Calculated properties

At the GGA-PBE level, CrB-type niobium monoboride shows a unit-cell edge length a of 3.303 Å, a lattice parameter b of 8.756 Å, a lattice constant c of 3.169 Å, a volumetric mass density of 7.516 g/cm3, an average nearest-neighbor distance of 2.148 Å and a minimum distance between any two atoms of 1.883 Å. In experiments on it, a = 3.297, b = 8.722, c = 3.165 Å (on the paper's own axes) and the density is 7.6 g/cm³ (orthorhombic, calculated from the unit cell).
At the r²SCAN level, Sb_Bi (site 2 of 2) in tetragonal YScPt2Bi2 [P-4m2] (1/8 substitution) shows a unit-cell edge length a of 4.654 Å, a lattice constant c of 6.584 Å, an avg. dopant–NN distance (4 neighbors) of 2.744 Å and a per-atom volume change ΔV/V0 of -0.737 %.
According to LDA, Ga_Zn (site 3 of 5) in monoclinic Zn5Se4Te [Cm] (1/15 substitution) has a unit-cell edge length a of 7.001 Å, a lattice parameter b of 4.027 Å, a lattice constant c of 16.54 Å, an avg. dopant–NN distance (4 neighbors) of 2.518 Å and a per-atom volume change ΔV/V0 of 1.632 %.
At the GGA-PBEsol level, Pb_As in rhombohedral BiRu2AsO6 [R3] (1/4 substitution) shows a unit-cell edge length a of 5.640 Å, a lattice constant c of 12.70 Å, an avg. dopant–NN distance (3 neighbors) of 2.409 Å and a per-atom volume change ΔV/V0 of 1.000 %.